DFT results

PBE+D3(BJ) predicts that a sheet of 3R-MoS2 (space group R3m) (2 layers) (remark: doubtful) has an electron affinity of 4.11 eV. Measurements on MoS2 (P63/mmc) find an electron affinity of 4 eV.
optB88-vdW gives a free-standing 2D crystal of monoclinic ZrSnS4 (space group #10) (1L) an electron affinity of 6.51 eV.
PBEsol+D3(BJ) predicts that a free-standing 2D crystal of monoclinic InSb3Se2Te4 (space group #6) (2-layer stack) (remark: doubtful) has an electron affinity of 4.55 eV.
WC gives the (010) face of monoclinic InGa2Al3As6 (space group #8) (d_slab = 12.2 Å) an electron affinity of 4.15 eV.
DFT (PBEsol) gives the (100) surface of In2O3 (space group C2/m) (17.4 Å film) an electron affinity of 5.69 eV. Experiment gives In2O3 (Ia-3) an electron affinity of 4.5 eV.
DFT (PBE) predicts that the (100) face of orthorhombic MgCd4Te5 (space group #44) (d_slab = 9.3 Å) has an electron affinity of 3.85 eV.
DFT (PBEsol) gives a (100) film of HfTiO4 (about 12 Å thick (on the ordered crystal's own axes)) an electron affinity of 3.75 eV.
r2SCAN meta-GGA gives a free-standing 2D crystal of Hf2Zr2S5Se3 an electron affinity of 5.24 eV.
HSE06@PBE predicts that the (0001) surface of alpha-quartz SiO2 (space group P3121) (7.4 Å film) has an electron affinity of 4.42 eV. As measured, SiO2 (amorphous) has an electron affinity of 0.9 eV (298 K).
DFT (PBEsol) predicts that the (001) surface of rutile-type ZrO2 (space group P42/mnm) (4.9 Å film) has an electron affinity of 2.16 eV. In experiments on ZrO2 (phase not stated), the electron affinity is 2.4 eV.
DFT (PBE) predicts that a free-standing 2D crystal of 2H-WTe2 (1L) has an electron affinity of 3.56 eV.
vdW-DF-cx predicts that the (110) face of orthorhombic HfGeTe4 (space group #36) (d_slab = 7.7 Å) has an electron affinity of 4.30 eV.
PBE+D3(BJ) gives the (110) face of chalcopyrite CuGaSe2 (space group #122) (d_slab = 7.9 Å) an electron affinity of 3.95 eV. When CuGaSe2 (I-42d) is measured, the electron affinity is 4 eV.
SCAN predicts that a free-standing 2D crystal of Ge2NBr has an electron affinity of 4.36 eV.
DFT-LDA predicts that the (010) face of orthorhombic CdZnSSe (space group #26) (d_slab = 14.1 Å) has an electron affinity of 4.50 eV.
DFT-LDA gives a sheet of SnSSe (space group C2/m) (2 layers) an electron affinity of 5.57 eV.
HSEsol gives the (010) surface of Sc2GeHfO7 (space group Cm) (4.4 Å film) an electron affinity of 1.92 eV.
r²SCAN+D3(BJ)-ATM predicts that Si_Sb (site 3 of 4) in a sheet of Sb6SSe4Te4 (16.7% Si doping) (remark: doubtful) has an electron affinity of 4.79 eV.
DFT (PBE) predicts that the (110) face of zinc-blende SiGe (space group #216) (hydrogen-terminated film, 9.8 Å thick) has an electron affinity of 3.44 eV.
LAK predicts that the (110) face of AlAs (d_slab = 22.3 Å) has an electron affinity of 4.09 eV. Experimentally, AlAs (F-43m) has an electron affinity of 3.5 eV (300 K).
DFT (PBEsol) gives the (010) face of orthorhombic YIn2N3 (space group #71) (d_slab = 7.2 Å) an electron affinity of 3.73 eV.
PBE+D3 predicts that the (10-10) face of 2H-AlP (d_slab = 6.7 Å) has an electron affinity of 3.88 eV.
DFT-LDA predicts that a free-standing 2D crystal of rhombohedral Al2TeSe (space group #160) (4-layer stack) (remark: doubtful) has an electron affinity of 3.98 eV.
DFT (PBE) predicts that the (100) surface of YTeF (space group P4/nmm) (6.1 Å film) has an electron affinity of 2.83 eV.
RPBE gives a free-standing 2D crystal of Sb4S3Te3 (remark: doubtful) an electron affinity of 4.76 eV.
rev-vdW-DF2 gives a free-standing 2D crystal of hexagonal WS2 (space group #194) (2-layer stack) an electron affinity of 4.15 eV. When WS2 (R3m) is measured, the electron affinity is 3.62 eV (film, 1 layer, inverse photoemission with UPS).
DFT (PBEsol) predicts that a film, in (10-10) orientation, of ZnSe (thickness of about 14 Å, with substitution of the outermost Se by S) has an electron affinity of 4.10 eV.
HSEsol gives the (11-20) face of rhombohedral BaYbPBr (space group #160) (d_slab = 6.7 Å) (remark: 4f levels left out) an electron affinity of 2.24 eV.
PBEsol+D3 gives the (001) surface of CsGaS2-mC16 (space group C2/c) (11.0 Å film) an electron affinity of 2.21 eV.
HSE06 hybrid DFT gives the (0001) face of β-Ge3N4 (space group #176) (d_slab = 7.7 Å) an electron affinity of 4.79 eV.
PBE+D3 gives the (010) face of monoclinic BaSnS2 (space group #14) (d_slab = 6.0 Å) an electron affinity of 1.73 eV.
r²SCAN+D3(BJ) gives a free-standing 2D crystal of monoclinic WMoSe3Te (space group #12) (2-layer stack) an electron affinity of 3.66 eV.